First-principles data

* tetragonal ordered Mg₀.₅Zn₀.₅Te (I4̄2d, No. 122), (110) biaxial strain, ε = +0.5%: SG4 volume 30.7 Å³/atom
* trigonal TiRuV₂N₄ (P3m1, No. 156): BEEF-vdW volume 10.9 Å³/atom
* hexagonal RbBaSb (P6₃/mmc, No. 194): GAM volume 43.9 Å³/atom
* monoclinic YScIn₂N₄ (C2/m, No. 12): r2SCAN meta-GGA volume 12.8 Å³/atom
* Ti3Sn (Cmcm): MS-B86bl volume 17.9 Å³/atom
* tetragonal Ga₄CO₄ (I4̄, No. 82), +0.5% strain applied along the [110] axis: PET-MAD-S 1.6 (machine-learned potential) volume 12.9 Å³/atom
* wurtzite InSb (P6₃mc, No. 186), (0001) biaxial strain, ε = -3%: GGA-PBEsol volume 33.2 Å³/atom [experimental value: unstrained InSb (F-43m): volume 33.85 Å³/atom (diffraction)]
* hexagonal CdSnSSe (P6̄m2, No. 187): r2SCAN meta-GGA volume 24.1 Å³/atom
* rhombohedral KInCl₃ (R3, No. 146): r2SCAN+D3(BJ)-ATM volume 31.0 Å³/atom
* Ca5B3O9F (Cm): GGA-PBEsol volume 12.4 Å³/atom [experimental value: volume 12.59 Å³/atom (diffraction)]
* orthorhombic CaIrCu (Imma, No. 74): PET-OMAD-S (machine-learned potential) volume 16.6 Å³/atom
* hexagonal MgAgSb (P6₃mc, No. 186): PET-OMAD-S (machine-learned potential) volume 22.1 Å³/atom [experimental value: MgAgSb (I-4c2): volume 22.27 Å³/atom (diffraction)]
* orthorhombic Y₂Ni₂Ga (Immm, No. 71), (001) biaxial strain, ε = +1.5%: PET-OMat-S (machine-learned potential) volume 18.8 Å³/atom
* tetragonal Zr₂TiCu (P4/mmm, No. 123), (100) biaxial strain, ε = +1%: GGA-PBEsol volume 18.3 Å³/atom
* Ta2Ti3C2N3 (P-6m2): HSE06 hybrid DFT volume 10.4 Å³/atom
* TiAuZnGa (Pmmm): r2SCAN+rVV10 volume 15.5 Å³/atom